1. Ti₄O₅ [I4/m]: r2SCAN density ρ 5.00 g/cc, formation energy ΔE_cp relative to the most competing phases 56 meV atom⁻¹, cohesive energy of the solid 6.61 eV per atom, total density of states (TDOS) at E_F 0.39 per eV per atom
2. iridium monoboride (IrB) [P6̄m2]: r2SCAN magnetic moment per atom 0.00 μ_B/atom
3. BaRuB [P4/nmm]: r2SCAN bulk elastic modulus 34 GPa
4. Sc₂ZnS [Cmcm]: r2SCAN rigidity modulus 51 GPa, elastic modulus 129 GPa
5. Ca2ZnAsN [P21/m]: BSE on r2SCAN N K-edge linear dichroism 2.29 Mb, BSE core-exciton binding energy of the first N K-edge peak -0.7 eV
6. Ba₂TeCl₂ [P3̄m1]: HSE06 calculated VBM–CBM gap 3.73 eV
7. Cu2BeSnTe4 [I-4]: AMSET without the carriers' screening of phonons (r2SCAN's bands fitted to HSE06's, with spin-orbit coupling) S (AMSET, n_e = 10¹⁹ cm⁻³, T = 600 K) -323 uV/K, inverse electron lifetime due to polar phonons in the impurity-free crystal at 600 K 20.5 per ps, Fröhlich scattering fraction for electrons in the impurity-free crystal at 600 K 81 %, electrical conductivity at an electron concentration of 10¹⁹ cm⁻³ and 600 K (AMSET) 213 S/cm
8. Rb2Sn2O3 [Pnma]: r2SCAN+rVV10 volume per atom 24.4 Å3/atom; vs measured: Rb2Sn2O3 (R-3m): volume 23.07 Å³/atom (diffraction)
9. Mg₂Ni₂Sn [P3̄m1]: r2SCAN+rVV10, from the Fermi surface average unscreened plasma frequency 5.81 eV
10. Cs2HgAsI6 [Fm-3m], (210) surface: r2SCAN+rVV10 electron work function 4.75 eV
11. K₂Pb₂O₃ [I2₁3]: r2SCAN ΔE_f -1.42 eV per atom
12. TiW7 [P4/mmm], (312) surface: r2SCAN+rVV10 surface formation energy 4.02 J/m2
13. Ho2O2Se [P-3m1]: HSE06+D3 (remark: 4f levels left out) calculated VBM–CBM gap 3.15 eV
14. Sr₂Ca(PO₄)₂ [R3̄m]: HSE06 ΔE_f -2.99 eV per atom
15. La2Te [R-3m]: r2SCAN rigidity modulus 13 GPa, elastic modulus 35 GPa
16. YbMg₂Bi₂ [P3̄m1]: r2SCAN magnetic moment per atom 0.00 μ_B/atom
17. SrV13O18 [P1]: r2SCAN+U largest local moment 1.90 Bohr magnetons, magnetization 0.00 T, energetic preference for ferromagnetism over the lowest-lying alternative ordering -136 meV per magnetic atom
18. YInS₃ [Pnma]: r2SCAN density ρ 4.73 g/cc, formation energy ΔE_cp relative to the most competing phases 84 meV atom⁻¹, cohesive energy of the solid 4.58 eV per atom
19. Be₂Si₂As₃P [C2]: r2SCAN, from the elastic constants compressional wave speed in the polycrystal 6.83 km s⁻¹, transverse elastic wave velocity v_t of the polycrystalline material 4.23 km s⁻¹, Debye characteristic temperature from elastic data 523 K
20. CuHg₂AlTe₄ [I4̄2m], temperature: 300, grain: 20, mass of: Hg, mass: 65.4: Boltzmann equation in r2SCAN, with Hg's mass set to 65.4 share of κ_lat due to interband phonon tunnelling at 300 K (r2SCAN, Boltzmann equation, mass substitution on one element) 4.63 %, r2SCAN BTE 4ph share of heat-carrying phonon scattering at T = 300 K with mass substitution on one element 25.1 %, Λ_50 at 300 K (phonon BTE, r2SCAN, mass of one element changed) 47.5 nm, a-axis lattice thermal conductivity κ_lat at 300 K with mass substitution on one element (r2SCAN, phonon BTE) 2.41 W/(m K), b-axis lattice thermal conductivity at 300 K (BTE, r2SCAN) with the atomic mass of one element changed 2.41 W/(m K), κ_ph ∥ c (300 K, phonon BTE, DFT-r2SCAN, modified mass for one element) 1.74 W/(m K)
21. Cu₃NbTe₃S [R3m]: HSE06 calculated minimum direct energy gap 2.22 eV
22. Cu2InGaTe4 [I-4], temperature: 300: PBEsol lattice thermal conductivity along the most conductive direction at 300 K from the Boltzmann transport equation with PBEsol 8.72 W/(m K), average lattice thermal conductivity of the isotopically pure crystal at 300 K (BTE, PBEsol) 8.66 W/(m K), PBEsol-BTE ratio of four-phonon to total scattering for heat-transporting modes at T = 300 K 18.0 %, mean free path at which the normalised cumulative κ_ph reaches 0.5 at 300 K in PBEsol BTE calculations 157.5 nm, PBEsol lattice thermal conductivity κ_a at T = 300 K from the Peierls–Boltzmann equation 8.72 W/(m K), BTE-calculated LTC parallel to the b axis at 300 K using the PBEsol functional 8.72 W/(m K)
23. Lu₂Y [R3̄m]: r2SCAN bulk elastic modulus 44 GPa
24. Sc₆Ir₂O [Fm3̄m]: r2SCAN ΔE_f -1.11 eV per atom
25. Co₃(C₂O₄)(SeO₃)₂ [C2/m]: r2SCAN+U density ρ 4.12 g/cc, formation energy ΔE_cp relative to the most competing phases 102 meV atom⁻¹
26. Nb2C [Pbcn], (121) surface: r2SCAN electron work function 4.37 eV
27. Mg₆SiO₈ [Fm3̄m]: r2SCANh ΔE_f -3.00 eV per atom
28. YSc₂Pd₃ [P4/mmm]: phonons alone in r2SCAN, at 300 K r2SCAN electron mean free path at 300 K, including any spin-orbit correction 7.0 nm, ρ_ph(300 K) 13.44 uOhm cm
29. RbIn₅S₈ [C2/m]: strained cells' stresses (r2SCAN+rVV10) longitudinal modulus C_L as entered in AMSET 73 GPa
30. (100) ordered Hf₀.₈₇₅Zr₀.₁₂₅O₂ surface [I4̄m2]: r2SCAN+rVV10 surface formation energy 1.79 J/m2
31. MgGa₂GeN₄ [I4̄]: r2SCAN magnetic moment per atom 0.00 μ_B/atom
32. ordered Mg₀.₈Cd₀.₂S [R3m]: r2SCAN+rVV10 density ρ 2.67 g/cc, formation energy ΔE_cp relative to the most competing phases 50 meV atom⁻¹, cohesive energy of the solid 3.86 eV per atom